compound; symmetry; system; method; remark; volume per atom [Å³ per atom]; observed
WMoTe4; P-6m2; -3% biaxial strain in the (0001) plane; rev-vdW-DF2; -; 24.5; -
ScBi2GaO6; No. 148; (0001) in-plane biaxial strain of -1%; DFT (PBEsol); -; 12.4; -
LiLaBr4; No. 166; -; vdW-DF-C09; -; 27.0; -
Hf2Ti3N5; No. 71; -; PET-OMAD-S (machine-learned potential); -; 10.2; -
GaB3P4; P-43m; -; GFN1-xTB (tight binding); -; 14.6; -
In6GaSb7; No. 160; (0001) in-plane biaxial strain of -0.8%; DFT (PBE); -; 35.2; -
hexagonal molybdenum ditelluride; -; -; r2SCAN+rVV10; -; 25.8; volume = 24.96 Å³/atom (diffraction)
Ti2CrCN2; P-3m1; -2.25% biaxial strain in the (11-20) plane; DFT (PBEsol); -; 8.9; -
perovskite-type Mn4C; No. 221; -; DFT (PBE); doubtful; 10.7; -
FeNi2; No. 65; (100) in-plane biaxial strain of +1.5%; DFT (PBE); -; 11.3; -
NiPt; Pm-3m; -; DFT (PBE); -; 13.3; -
Zn2SeTe; No. 160; -; DFT-LDA; -; 25.0; -
PdCo4; No. 139; -; MACE-MPA-0 (machine-learned potential); -; 11.9; -
Hf2ZrWC4; C2/m; -1.5% biaxial strain in the (100) plane; DFT (PBE); -; 11.7; -
PbSi; No. 156; -; DFT (PBEsol); -; 24.9; -
HfTiS4; No. 10; -; rev-vdW-DF2; -; 20.5; -
Al4P3As; No. 38; (001) in-plane biaxial strain of -3.6%; DFT-LDA; -; 19.9; -
Rb5Ni2FeO6; No. 122; -; PBE+U; -; 20.0; -
Ga2SeTe2; No. 166; -; DFT-LDA; -; 23.9; -
MnFe2CoB2; No. 35; -; SevenNet-l3i5 (machine-learned potential); -; 8.9; -
Mo2Se3Te; No. 156; -0.5% uniaxial strain parallel to [11-20]; PBE+D3(BJ); -; 20.7; -
silica; No. 15; (010) in-plane biaxial strain of -0.8%; Tersoff (force field); -; 15.8; unstrained SiO2 (C2/c): volume = 17.22 Å³/atom (diffraction)
CoAg3; No. 25; +1.5% uniaxial strain parallel to [100]; EAM (force field); -; 15.8; -
GaAlSb2; No. 160; external pressure of 3 GPa; MACE-MPA-0 (machine-learned potential); -; 28.4; -
simple cubic tin; -; -; PBE+D3; -; 29.6; Sn (I41/amd): volume = 27.05 Å³/atom (diffraction)
gamma-copper(I) iodide; No. 216; (111) in-plane biaxial strain of -1.5%; PET-OMAD-S (machine-learned potential); -; 26.0; unstrained CuI (F-43m): volume = 29.08 Å³/atom (diffraction)
AgPtCu6; No. 187; -; DFT (PBE); -; 13.1; -
HfTa3Si4; Pmmm; -; DFT (PBEsol); -; 15.8; -
CoNiSi4; No. 166; (0001) in-plane biaxial strain of -1.6%; GFN1-xTB (tight binding); -; 14.0; -
IrNi3Si4; No. 146; -; DFT (PBE); -; 12.1; -
NiZnAl2; No. 11; -; DFT (PBE); -; 14.4; -
CoNiO2; R-3m; -; rigid-ion Morse (force field); -; 9.4; -